[r²SCAN] AgCu2Sn (Pm), +2.4% uniaxial strain along [001]: mean atomic volume = 16 Å3/atom
[GGA-PBE] β-NbRu: mean atomic volume = 16 Å3/atom [experiment: volume = 16.14 Å³/atom (diffraction)]
[GGA-PBEsol] CsRbGa2BrCl5 (Imm2): mean atomic volume = 28 Å3/atom
[GGA-PBEsol] monoclinic Sn2Ge3SiN8 (C2/m, No. 12), uniaxial [100] strain of +1.6%: mean atomic volume = 11 Å3/atom
[PET-OMat-S (machine-learned potential)] TaTiN2 (Imm2), +2% biaxial strain in the (010) plane: mean atomic volume = 11 Å3/atom
[revPBE+D3(BJ)] cubic Cd4Te3Se (P-43m, No. 215): mean atomic volume = 33 Å3/atom
[GGA-PBEsol] orthorhombic Ba2ZrTiO6 (Pmm2, No. 25): mean atomic volume = 14 Å3/atom
[MACE-MPA-0 (machine-learned potential)] tetragonal HfZrO4 (P-4m2, No. 115), uniaxial [110] strain of -1.6%: mean atomic volume = 11 Å3/atom
[GGA-PBEsol] TaRuZn2 (Fm-3m): mean atomic volume = 14 Å3/atom
[PET-MAD-S 1.6 (machine-learned potential)] rhombohedral GeSi2N4 (R3m, No. 160): mean atomic volume = 9 Å3/atom
[PET-OMat-S+D3(BJ) (machine-learned potential)] orthorhombic W3MoSe8 (Pmm2, No. 25), uniaxial [010] strain of +2.4%: mean atomic volume = 20 Å3/atom
[GGA-PBE] CoCuSbP (P3m1), +1% biaxial strain in the (11-20) plane: mean atomic volume = 16 Å3/atom
[MACE-MPA-0 (machine-learned potential)] rhombohedral Sn2Si3C4Ge (R3m, No. 160): mean atomic volume = 15 Å3/atom
[GGA-PBE] orthorhombic HfTiN (Pmn21, No. 31), uniaxial [010] strain of +0.8%: mean atomic volume = 14 Å3/atom
[MACE-MPA-0 (machine-learned potential)] EuBi2O4Cl (P4/mmm): mean atomic volume = 18 Å3/atom [experiment: volume = 16.82 Å³/atom (diffraction)]
[r²SCAN] PbZrO3 (Cmcm): mean atomic volume = 14 Å3/atom [experiment: PbZrO3 (Pbam): volume = 14.27 Å³/atom (100 K, diffraction)]
[PBE+U] Tl4Fe3CoO8 (P2): mean atomic volume = 14 Å3/atom
[rev-vdW-DF2] tetragonal MgGeO2 (P4mm, No. 99): mean atomic volume = 16 Å3/atom
[SevenNet-l3i5 (machine-learned potential)] orthorhombic Bi2SiO5 (Cmc21, No. 36): mean atomic volume = 14 Å3/atom
[PET-OMat-S (machine-learned potential)] tetragonal Ba2HfO4 (I4/mmm, No. 139): mean atomic volume = 17 Å3/atom
[rigid-ion Morse (force field)] orthorhombic SrZrO3 (Cmcm, No. 63), (001) biaxial strain, ε = -2.25%: mean atomic volume = 14 Å3/atom [experiment: unstrained SrZrO3 (Pnma): volume = 13.79 Å³/atom (diffraction)]
[GGA-PBEsol] La2Sb (I4/mmm), -0.8% biaxial strain in the (001) plane: mean atomic volume = 31 Å3/atom [experiment: unstrained La2Sb (I4/mmm): volume = 32.32 Å³/atom (diffraction)]
[PET-OMAD-S (machine-learned potential)] Ti2PbC (P63/mmc): mean atomic volume = 15 Å3/atom
[GGA-PBEsol] orthorhombic FeCoMnNi (Pmmm, No. 47) (remark: not the ground state): mean atomic volume = 10 Å3/atom